Computed values

compound  symmetry  system  functional  remark  result  expt.
Y3Pd2 intermetallic  #127  (100) facet, film 11.5 angstroms in thickness  HSE  -  calculated band gap 0.00 eV  -
HgCd2SSe2  #36  (010) facet, film 3.7 angstroms in thickness  GGA-PBEsol  -  ionization potential 5.53 eV  -
BiInSe3  Pnma  -  HISS  -  calculated band gap 2.13 eV  BiInSe3 (alloy, R-3m): band gap 0.85 eV (film, optical)
NbBC  #187  -  WC  -  density of states within about 0.4 eV of the Fermi level 0.361 states/eV per atom  -
La5PtZn4  P4/mmm  (110) surface, 10.4 Å film  HSE  -  density of states within about 0.2 eV of the Fermi level 0.651 states/eV per atom  -
NbZr2CN2  #164  (10-10) facet, film 11.1 angstroms in thickness  GGA-PBEsol  -  surface energy 2.66 J/m²  -
ordered HfSe0.5Te1.5  #6  2D form, 1L  HISS  doubtful  calculated smallest direct gap 0.586 eV  -
L10 NiFe  P4/mmm  -  TM  -  density of states within about 0.4 eV of the Fermi level 0.693 states/eV per atom; spin polarisation near the Fermi level -45.84 %; largest spin moment on one atom 2.684 μB  Fe0.5Ni0.5 (alloy, Fm-3m): ordered moment 2.6 μB (for Fe, neutron diffraction and magnetometry)
Li2RuBr6  P-31m  sheet, 1 layer  HSE06+D3(BJ)  -  net moment 0.22 μB per atom  -
Mg2Pd3Zn intermetallic  #123  (101) facet, film 11.4 angstroms in thickness  r²SCAN  -  work function 3.74 eV  -
CrAl2 intermetallic  #141  (001) facet, film 11.5 angstroms in thickness  DFT-LDA  doubtful: it includes the strain energy of another functional's geometry  surface energy 1.91 J/m²  -
CuPdAu7  P312  -  GGA-PBEsol  -  volume 16.4 Å³ per atom  -
strontium tin telluride (SrSn2Te3)  #12  (010) facet, film 20.5 angstroms in thickness  HSE  doubtful: it includes the strain energy of another functional's geometry  surface energy 0.41 J/m²  -
FeRhAl2  P4/mmm  -  MACE-MPA-0 (machine-learned potential)  -  volume 12.6 Å³ per atom  -
WPt5 intermetallic  #155  (10-10) facet, film 8.3 angstroms in thickness  GGA-PBEsol  -  surface energy 2.46 J/m²  -
rubidium bismuth bromide (RbBi2Br7)  #2  -  GGA-PBEsol  -  calculated band gap 2.78 eV  -
TiCsSeS2  #2  (110) facet, film 13.7 angstroms in thickness  HSEsol  -  ionization potential 4.50 eV  -
nickel antimonide (Ni8Sb)  #139  (001) facet, film 3.6 angstroms in thickness  r²SCAN  -  density of states within about 0.2 eV of the Fermi level 1.164 states/eV per atom; spin polarisation near the Fermi level -85.07 %; largest spin moment on one atom 0.760 μB  -
Mg2Pd5Ag2Au3 intermetallic  #12  -  GGA-PBEsol  -  energy of formation -0.35 eV per atom  -
Nb3Sb2Te5  #217  -  N12  -  calculated widest gap near the Fermi level 0.769 eV; calculated gap between filled and empty levels 0.769 eV  -
V3Cr intermetallic  #71  (010) facet, film 6.2 angstroms in thickness  vdW-DF-cx  -  density of states within about 0.2 eV of the Fermi level 1.484 states/eV per atom  -
wurtz-stannite CdAg2GeS4  -  Bi substituting for Cd, substitution level 1/4  DD-RSH-CAM  doubtful  calculated widest gap near the Fermi level 1.196 eV  undoped CdAg2GeS4 (Pna21): band gap 2.32 eV (UV/vis/NIR diffuse reflectance)
Hf3ZrN2  C2/m  -  r2SCAN+rVV10  -  density of states within about 0.4 eV of the Fermi level 0.623 states/eV per atom  -
Ag3Al intermetallic  #15  (001) facet, film 7.0 angstroms in thickness  r²SCAN  -  work function 4.63 eV  -
zirconium zinc selenide (Zr3Zn4Se)  #140  -  r²SCAN  -  lattice constant a 7.382 Å; lattice constant c 10.31 Å  -
NbRhCo4  F-43m  neutral Rh-on-Nb antisite, 24-atom cell  GGA-PBEsol  -  mean outward shift of the defect site's first shell of neighbours -0.013 Å; largest shift of a host atom 0.019 Å  -
SnPbSTe  #2  neutral S-on-Sn antisite, supercell of 32 atoms  LC-ωPBE  doubtful: the k-mesh, or the interpolation on it, may be too coarse  calculated widest gap near the Fermi level 2.828 eV; calculated gap between filled and empty levels 2.828 eV  -
ordered Ca3Ga0.5Al0.5  #139  (100) facet, film 7.9 angstroms in thickness  r²SCAN  -  work function 3.00 eV  -
TiAu3Zn2  P4/mmm  Mg substituting for Zn, 1 in 8  r²SCAN  -  density of states within about 0.4 eV of the Fermi level 0.423 states/eV per atom; spin polarisation near the Fermi level 14.49 %; largest spin moment on one atom 0.867 μB  -
calcium palladium antimonide (Ca2Pd6Sb)  #12  (100) facet, film 9.5 angstroms in thickness  v2-sregTM  -  calculated band gap 0.00 eV  -
Cd5S2Se2Te  #1  neutral Te-on-Se antisite (site 2 of 2), supercell of 30 atoms  optB88-vdW  -  calculated widest gap near the Fermi level 0.346 eV; calculated gap between filled and empty levels 0.346 eV  -
Ga3As2Sb  P31m  Ge substituting for As (site 2 of 2), 1 in 12  r²SCAN  -  lattice constant a 7.107 Å; lattice constant c 6.774 Å; mean distance from the doped site to its 4 nearest neighbours 2.441 Å; change in volume per atom -0.080 %  -